DFT results

crystal & space group & case & theory & remark & result & observed \\
\hline
Ge5HfN8 & I-4 & - & PET-OMat-S (machine-learned potential) & - & C11 179.0 GPa; C12 194.6 GPa; C13 133.7 GPa; C33 198.8 GPa; C44 94.15 GPa & - \\
TiPt3SSe7 & P3m1 & - & PBE+D3(BJ) & - & atomic volume 20.1 Å^3/atom & - \\
CoPt & Pm-3m & - & WC & - & atomic volume 13.2 Å^3/atom & CoPt (P4/mmm): volume = 13.34 Å³/atom (diffraction) \\
ZnGeN2 & P3m1 & - & r2SCAN & - & atomic volume 11.5 Å^3/atom & ZnGeN2 (Pna21): volume = 11.40 Å³/atom (diffraction) \\
HfZr2WC4 & Cm & - & TPSS & - & N(E) within ~0.2 eV of E_F 0.291 states/eV per atom & - \\
Al2B2N3P & Pmm2 & - & HSE06@PBE & - & calculated minimum direct band gap 2.403 eV & - \\
Pb3CGe2 & P3m1 & - & LDA & - & N(E) within ~0.2 eV of E_F 0.284 states/eV per atom; G_VRH 29.93 GPa; Young's modulus E in the Hill approximation 76.39 GPa; C11 98.64 GPa; C12 38.56 GPa; C13 30.58 GPa & - \\
Al2InN3 & Immm & in the unit cell of Sc2InN3 & PBE & doubtful & average ε_∞ 8.884; direction-averaged n(0) 2.981 & - \\